Calculated properties

Crystal  Symmetry  System  Theory  Remark  Result  experimental value
K2LiBO3  C2  Hg substituting for B, 1 in 4  DFT (PBEsol)  -  total magnetic moment per cell 1 μ_B; largest on-site spin moment 0.453 μ_B  -
Y2MnZrS6  R3  neutral S interstitial, 30-atom cell, from the pure elements  HSE06 hybrid DFT  doubtful: it includes the strain energy of another functional's geometry  energy of formation 0.76 eV  -
1T-HfTe2  P-3m1  Ca substituting for Hf, 1 in 9  HSE06+D3(BJ)  -  D(E) averaged from about 0.4 eV below to about 0.4 eV above E_F 0.205 states/eV per atom  -
MgFeO₂ (magnesium iron oxide)  #123  -  SevenNet-l3i5 (machine-learned potential)  -  volume per atom 9.9 Å³/atom  -
WTiO₄ (tungsten titanium oxide)  #18  (010) surface, t_film = 9.9 Å  PBEsol+DMFT  -  largest persistent d-electron local moment in the paramagnet 0.055 μ_B; largest instantaneous d-shell magnetic moment 1.253 μ_B  -
Sc₆Ge₂PS₃  #12  neutral S on the Ge site, 36-atom simulation cell  optPBE-vdW  -  D(E) averaged from about 0.4 eV below to about 0.4 eV above E_F 0.319 states/eV per atom  -
PbMn₂Br₆ (lead manganese bromide)  #12  freestanding sheet, 2 monolayers  PBEsol+DMFT  -  largest persistent d-electron local moment in the paramagnet 4.875 μ_B; largest instantaneous d-shell magnetic moment 4.888 μ_B  -
BiNbO₄ (bismuth niobate)  #36  (110) surface, t_film = 11.3 Å  HSE06 hybrid DFT  -  E_vac − E_CBM 3.45 eV  -
Nb-Pd compound NbPd₂  #71  Mn on the Nb site, 1 out of 9  r2SCAN+rVV10  -  D(E) averaged from about 0.4 eV below to about 0.4 eV above E_F 0.611 states/eV per atom; spin polarization around the Fermi energy -0.33 %; total magnetic moment per cell 2.949 μ_B; largest on-site spin moment 4.053 μ_B  -
MgNbCo2  Fm-3m  (110) surface, 8.4 Å film  HISS  -  calculated band gap E_g 0.00 eV  -
HfTiTe4  P2/m  In substituting for Hf, 1 in 4  r2SCAN+D3(BJ)  -  a 6.631 angstrom; b-axis length 3.903 angstrom; c 6.778 angstrom; average distance from the dopant site to its 6 nearest neighbors 2.943 angstrom; ΔV_atom/V_atom 1.150 %  -
Ca2CrTaO6  C2/m  Ti substituting for Cr, 1 in 4  DD-r2SCANH  not the ground state  largest on-site spin moment 2.578 μ_B  -
Ga₆N₂PAs₃  #1  S on the N site (site 2 of 2), 1 out of 4  DFT (PBEsol)  -  substitution energy E_sub -0.91 eV  -
Na4NiTeO6  P-1  neutral Ni vacancy, 48-atom cell  DFT (PBEsol)  -  calculated HOMO-LUMO energy gap ΔE_HL 0.350 eV  -
Pd₅CuAs (palladium copper arsenide)  #123  Ge on the As site, 1 out of 4  HSE06 hybrid DFT  -  D(E) averaged from about 0.4 eV below to about 0.4 eV above E_F 0.340 states/eV per atom  -
AcOCl (actinium oxychloride)  #129  (100) surface, t_film = 10.5 Å  HSE06 hybrid DFT  -  E_surf 0.70 J/m2  -
Sr₄Au₄BiSb (strontium gold bismuth antimonide)  #83  -  r2SCAN+SOC  -  formation energy from the elements -0.82 eV atom⁻¹  -
Pb₆Se₅ (lead selenide)  #12  (010) surface, t_film = 19.0 Å  DFT (PBEsol)  -  E_surf 0.39 J/m2  -
NiO₂F  #20  -  optPBE-vdW  -  D(E) averaged from about 0.4 eV below to about 0.4 eV above E_F 0.506 states/eV per atom  -
hexagonal gallium telluride  -  -  HSE06+D3(BJ)  -  calculated largest energy gap near the Fermi level 0.599 eV; calculated HOMO-LUMO energy gap ΔE_HL 0.599 eV  GaTe (P63/mmc): smallest direct gap = 1.45 eV (film, optical transmission)
Zr3RuFe2  P4/mmm  (101) surface, 12.0 Å film  HISS  -  D(E) averaged from about 0.2 eV below to about 0.2 eV above E_F 0.405 states/eV per atom; spin polarization around the Fermi energy 14.24 %; largest on-site spin moment 2.658 μ_B  -
wurtzite-stannite Cu₂CdSiS₄  -  Fe on the Cu site, 1 out of 8  TM  -  total magnetic moment per cell 3.001 μ_B; largest on-site spin moment 2.574 μ_B  -
IrGa₂O₆ (iridium gallium oxide)  #58  -  HSEsol+SOC  -  calculated band gap E_g 0.00 eV  -
CuAg₃Zn₂Ge₂Se₈  #5  -  optPBE-vdW  doubtful: it includes the strain energy of another functional's geometry  formation energy from the elements -0.29 eV atom⁻¹  -